Calculated properties

crystal  symmetry  case  experiment  functional  remark  result
Cu2MgTi  #225  -  -  r2SCAN meta-GGA  -  crystallographic density D_x 5.750 g/cm³; mean NN distance 2.654 Å; unit-cell parameter a 6.129 Å; mean bond length between the Ti site and its 8 nearest neighbours 2.654 Å
ordered NaSn0.5Ge0.5Cl3  #146  under uniaxial strain of -1.5% in the [1-100] direction  -  PBEsol0  -  computed minimum vertical band gap 5.332 eV
PSbSiZn  #9  +0.75% biaxial strain parallel to (001)  -  r2SCAN meta-GGA  without LO-TO splitting  top zone-centre optical mode 454 cm-1
AlAsIn2P2  #164  -  -  PET-MAD-S 1.6 (machine-learned potential)  -  K_0 82 GPa
BaLaCu2Zn2  P-3m1  -  -  r2SCAN meta-GGA  -  computed band gap 0.00 eV
marcasite FeS2  #58  +1.5% biaxial strain parallel to (001)  -  HSE06 hybrid DFT  -  computed band gap 2.24 eV
H3Nb2TaTe6  #8  -  -  DFT-LDA  doubtful  m_e* 0.38 m_0
AgAuS4Y2  #6  -  -  DFT (PBEsol)  -  atomic volume 22.5 Å^3/atom
GeMgZr2  #123  -  -  MS2  -  average DOS within approximately ±0.2 eV of the Fermi level 0.832 states/eV per atom; avg. Fermi velocity v_F 3.691 10⁵ m/s
Rh2SnY  #139  +1.5% shear deformation between [110] and [001]  -  HSE06 hybrid DFT  without LO-TO splitting  top zone-centre optical mode 214 cm-1
PdAuAgGa  I-4m2  -  -  r2SCAN meta-GGA  -  frequency of the lowest Γ-point optical mode (negative values denote imaginary frequencies) 71.14 cm-1
F4La2SrTe2  #139  -  -  SevenNet-0+D3(BJ) (machine-learned potential)  -  elastic stiffness coefficient c44 25.98 GPa; Voigt-Reuss-Hill Poisson ratio ν_VRH 0.304; longitudinal sound speed in the polycrystalline material 3.989 km/s; polycrystalline shear wave velocity 2.118 km/s; θ_D from elastic constants 255.5 K
H2KPtRb  #160  -  -  DFT (PBEsol)  -  K_0 15 GPa
chalcopyrite InLiTe2  -  +1.6% biaxial strain parallel to (110)  -  DFT (PBEsol)  without LO-TO splitting  top zone-centre optical mode 319 cm-1
AlGa6N7  #119  -  -  TM  -  computed minimum vertical band gap 2.010 eV
ordered Ba0.5Sr0.5SeO4  #148  -  -  r2SCAN+D3(BJ)  -  frequency of the lowest Γ-point optical mode (negative values denote imaginary frequencies) 65.85 cm-1; mean clamped-ion dielectric constant 2.834; directionally averaged long-wavelength refractive index 1.683; birefringence (n_e − n_o) -0.037
Sr3Sc2Au2O5Se2  I4/mmm  -  -  MACE-MPA-0 (machine-learned potential)  -  K_0 88 GPa
ordered Sr2Al0.5Ga1.5O5  #42  constrained to the Ca4AlGa3O10 lattice  -  DD-RSH-CAM  -  computed minimum vertical band gap 6.183 eV
MgZrMn4  F-43m  -  -  DFT (PBEsol)  -  atomic volume 13.2 Å^3/atom
AuCuGa4  P4/mmm  -  -  SOGGA  -  atomic volume 17.0 Å^3/atom
FeNNi2Pt  #123  -  -  DFT-LDA  not the ground state  average DOS within approximately ±0.4 eV of the Fermi level 1.151 states/eV per atom; maximum spin magnetic moment on a single atom 2.341 μB
Al5N4Sb  R3m  -  -  vdW-DF-cx  doubtful: it includes the strain energy of another functional's geometry  E_form -1.13 eV atom⁻¹
Li2Te  #129  -  Li2Te (Fm-3m): volume = 22.93 Å³/atom (diffraction)  WC  -  atomic volume 21.1 Å^3/atom
Se6VZr2  #162  -  -  rVV10  -  elastic stiffness coefficient c13 18.03 GPa; elastic stiffness coefficient c33 46.78 GPa; elastic stiffness coefficient c44 11.32 GPa; highest Γ-point phonon frequency of the simulation cell 246.9 cm-1; maximum spin magnetic moment on a single atom 1.304 μB; Voigt-Reuss-Hill Poisson ratio ν_VRH 0.272
Cd2SSe2Sn  #156  -  -  DFT (PBEsol)  -  average DOS within approximately ±0.2 eV of the Fermi level 0.104 states/eV per atom
F6LiRbZr  #149  -  -  PET-MAD-S 1.6 (machine-learned potential)  -  elastic stiffness coefficient c44 14.51 GPa; Voigt-Reuss-Hill Poisson ratio ν_VRH 0.302; longitudinal sound speed in the polycrystalline material 3.770 km/s; polycrystalline shear wave velocity 2.009 km/s; θ_D from elastic constants 259.4 K
ordered Mg0.5Hg0.5C2N2S2  #82  constrained to the CdHgC4N4S4 lattice  -  r2SCAN meta-GGA  -  mean NN distance 1.467 Å; mean bond length between the Mg site and its 4 nearest neighbours 2.039 Å
Se2Sn  #166  constrained to the ZrSe2 lattice  -  rVV10  without LO-TO splitting  top zone-centre optical mode 232 cm-1
GeMgNP  #24  -  -  r2SCAN meta-GGA  -  atomic volume 16.1 Å^3/atom
WPt2Cu  Pmmm  -  -  PET-OMat-S (machine-learned potential)  -  Hill-averaged shear modulus G_H 105.3 GPa; Young's modulus (Voigt–Reuss–Hill average) 275.0 GPa; Voigt-Reuss-Hill Poisson ratio ν_VRH 0.306; longitudinal sound speed in the polycrystalline material 4.576 km/s; polycrystalline shear wave velocity 2.420 km/s; θ_D from elastic constants 328.6 K
Ag2Ba2MgSr  #139  -  -  HSE06 hybrid DFT  -  atomic volume 36.0 Å^3/atom
Mg6O7Zn  #139  +1.6% biaxial strain parallel to (110)  -  r2SCAN meta-GGA  -  unit-cell parameter a 2.984 Å; lattice parameter c 29.93 Å; crystallographic density D_x 4.029 g/cm³; mean NN distance 2.082 Å; distance from zinc to the closest atom in its first coordination shell 2.082 Å; distance from Zn to its farthest first-shell neighbor 2.173 Å